Benchmark for Tb2O2S (P-3m1)

Lattice constant a. Calculations give 3.769 Å with PBEsol. In the lab it is 3.824 Å (powder, XRD pattern fitting), 3.825 Å (hexagonal), 3.81 Å (hexagonal) and 3.824 Å (powder XRD).

Lattice constant c. Calculations give 6.532 Å with PBEsol. In the lab it is 6.598 Å (powder, XRD pattern fitting), 6.626 Å (hexagonal), 6.628 Å (powder XRD) and 6.6 Å (hexagonal).

Formation energy. Calculations give -3.537 eV/atom with r²SCAN, -3.594 eV/atom with r2SCAN+rVV10, -3.197 eV/atom with PBEsol and -3.232 eV/atom with SevenNet-0 (machine-learned potential). Experiment gives -1763 kJ/mol, or -3.654 eV/atom (formation enthalpy, powder, average of compiled experimental values).

Density. Calculations give 7.61 g/cm³ with r²SCAN, 7.894 g/cm³ with PBEsol and 7.68 g/cm³ with r2SCAN+rVV10. Measurements give 7.56 g/cm³ (X-ray) and 7.66 g/cm³ (hexagonal).